Computed values

At the PBEsol level, rock-salt BaTe (space group Fm-3m) shows a volume of 42.0 Å³/atom. Experiment gives it a volume of 42.62 Å³/atom (diffraction).

At the HSE06 level, TaBiO5 (space group C2/c) (on the lattice of VBiO5) shows a calculated band gap of 2.64 eV.

At the r2SCAN level, Fe<sub>2</sub>CuAl<sub>3</sub> (space group #123) shows a density of states within about 0.4 eV of the Fermi level of 0.745 states/eV per atom and a largest spin moment on one atom of 0.000 μB.

According to r2SCAN, Re<sub>2</sub>Al (space group #139) has a resistivity times mean free path, ρλ (along c) of 13.66 10⁻¹⁶ Ω m².

At the r2SCAN level, Ir<sub>2</sub>PdAl<sub>3</sub> (space group #123) shows a resistivity at 300 K of 6.0 μΩ cm.

According to PET-OMat-S (machine-learned potential), ilmenite-type MnNiO<sub>3</sub> (-2% biaxial strain in the (0001) plane) has a volume of 9.7 Å³/atom.

According to r2SCAN, Cu3PSe4 (space group P-43m) (-0.5% biaxial strain in the (001) plane) (remark: without LO-TO splitting) has a highest zone-center phonon of 321 cm-1.

At the MS1 level, W<sub>2</sub>TiCr<sub>3</sub> (space group #38) shows a volume of 13.5 Å³/atom.

At the HSE06 level, BSi<sub>2</sub>P (space group #122) (at 12 GPa) shows a calculated smallest direct gap of 0.865 eV.

According to LDA (VWN), FeNiPd<sub>2</sub>P<sub>2</sub> (space group #115) has a density of states within about 0.4 eV of the Fermi level of 0.314 states/eV per atom.

At the rSCAN level, Si2S3O (space group C2) (+3% biaxial strain in the (010) plane, other dimensions held) shows a calculated band gap of 3.75 eV.

At the HSE06 level, Y<sub>6</sub>Pb<sub>3</sub>O<sub>2</sub> (space group #139) shows a lowest optical phonon at the zone centre (negative if imaginary) of 46.18 cm⁻¹.